Calculated properties

crystal, space group, case, theory, mean atomic volume [A^3/atom], experiment
Au7W, "I4/mmm, #139", -, PBEsol, 17, -
Ca2Ge3Pd4Sc, "P-4m2, #115", -, r2SCAN, 19, -
Fe2NaSb2, "I4/mmm, #139", [100] axis strained uniaxially by -0.8%, PBEsol, 20, -
CdO, "Pm-3m, #221", at 6 GPa, LDA, 11, CdO (Fm-3m) at ambient pressure: volume = 12.94 Å³/atom (diffraction)
Al2PtRu, "P4/mmm, #123", -, vdW-DF2, 15, -
W, Fd-3m, -, r2SCAN, 17, W (Im-3m): volume = 15.85 Å³/atom (diffraction)
ordered Sr0.5Ca0.5N2, "C2, #5", at 6 GPa, PBEsol, 13, -
AsAuSb, "P213, #198", at 1 GPa, r2SCAN, 23, -
O4WY, "Cmmm, #65", -1.5% (010) biaxial strain, r2SCAN, 13, -
delta-Al3Pd2, "P-3m1, #164", -, EAM (force field), 18, -
ordered HfSe1.75Te0.25, "P3m1, #156", -3% (0001) biaxial strain, rVV10, 25, -
LuS2, "P21/c, #14", -, PBEsol, 18, -
BiCa2HfO6, "R3, #146", -, rMS-RPBEl, 14, -
ordered Mg0.8Hg0.2Te, "R-3m, #166", at 2 GPa, MACE-MPA-0 (machine-learned potential), 26, -
In3P2Sb, "I4/mmm, #139", at 1 GPa, vdW-DF2, 27, -
Pd2AlSn, P21/c, -1.6% uniaxial strain along [001], CHGNet 0.3.0 (machine-learned potential), 18, -
NbRh5, "Cmmm, #65", -2.4% (010) biaxial strain, PBEsol, 14, -
defect chalcopyrite Ga2HgSe4, "I-4, #82", -, r2SCAN, 26, -
Mo2S6Ti, "P-31m, #162", -, r²SCAN+rVV10, 18, -
HfO4W, "P4/nmm, #129", +2% (001) biaxial strain, PBEsol, 10, -
ZrTi3S8, R-3m, -, r²SCAN+D3(BJ), 21, -
WMo2S2Te4, P3m1, -, rev-vdW-DF2, 23, -
Fe4Si3Ti, "P4/mmm, #123", +1% (001) biaxial strain, PBEsol, 11, -
Ag2O7Te2, "Imma, #74", -, MACE-MPA-0 (machine-learned potential), 13, -